Simulation summary

Crystal, Symmetry, Functional, Remark, Result, experiment
ZrVGe, I4/mmm, DFT (r2SCAN), -, maximum on-site magnetic moment 1.26 Bohr magnetons; J_s 0.00 T; magnitude of the spin polarisation of the Fermi-level density of states 0.00 %; energy advantage of parallel spin alignment over the best alternative arrangement -48 meV per magnetic atom, -
PbV₄O₉, P4/n, r2SCAN+U, -, maximum on-site magnetic moment 0.70 Bohr magnetons; J_s 0.00 T; energy advantage of parallel spin alignment over the best alternative arrangement -2 meV per magnetic atom, -
Bi₃Fe₂GaO₉, Cc, r2SCAN+U, -, maximum on-site magnetic moment 3.90 Bohr magnetons; J_s 0.00 T; energy advantage of parallel spin alignment over the best alternative arrangement -182 meV per magnetic atom, -
FeZn₃, Pm3̄m, DFT (r2SCAN), -, maximum on-site magnetic moment 2.55 Bohr magnetons; J_s 0.50 T; magnitude of the spin polarisation of the Fermi-level density of states 26 %; energy advantage of parallel spin alignment over the best alternative arrangement 39 meV per magnetic atom, -
CuMg₅O₆, C2/m, r2SCAN+U, -, maximum on-site magnetic moment 0.71 Bohr magnetons; J_s 0.00 T; energy advantage of parallel spin alignment over the best alternative arrangement -3 meV per magnetic atom, -
WFeB, Pnma, DFT (r2SCAN), -, maximum on-site magnetic moment 2.00 Bohr magnetons; J_s 0.00 T; magnitude of the spin polarisation of the Fermi-level density of states 0.00 %; energy advantage of parallel spin alignment over the best alternative arrangement -65 meV per magnetic atom, "ordered moment 0.8 μB (for Fe, 8 K, neutron powder diffraction)"
MnCu₃, P6₃/mmc, DFT (r2SCAN), -, maximum on-site magnetic moment 3.93 Bohr magnetons; J_s 0.00 T; magnitude of the spin polarisation of the Fermi-level density of states 0.00 %; energy advantage of parallel spin alignment over the best alternative arrangement -6 meV per magnetic atom, -
KNa₃CaFe₃(PO₄)₄, Pm, DFT (r2SCAN), -, maximum on-site magnetic moment 3.40 Bohr magnetons; J_s 0.14 T; energy advantage of parallel spin alignment over the best alternative arrangement -4 meV per magnetic atom, -
Mn₃Co₃Ge₂P, P6̄2m, DFT (r2SCAN), -, maximum on-site magnetic moment 3.38 Bohr magnetons; J_s 1.24 T; magnitude of the spin polarisation of the Fermi-level density of states 44 %; energy advantage of parallel spin alignment over the best alternative arrangement 79 meV per magnetic atom, -
Ni₅O₈, R3̄m, r2SCAN+U, -, maximum on-site magnetic moment 1.67 Bohr magnetons; J_s 0.00 T; energy advantage of parallel spin alignment over the best alternative arrangement -106 meV per magnetic atom, -
La4MgW8O27, P-3c1, DFT (r2SCAN), the magnetic order is undecided, maximum on-site magnetic moment 0.08 Bohr magnetons; J_s 0.02 T; magnitude of the spin polarisation of the Fermi-level density of states 2 %; energy advantage of parallel spin alignment over the best alternative arrangement 1 meV per magnetic atom, -
La3BeTiTe3S4, P63, DFT (r2SCAN), -, maximum on-site magnetic moment 0.62 Bohr magnetons; J_s 0.00 T, -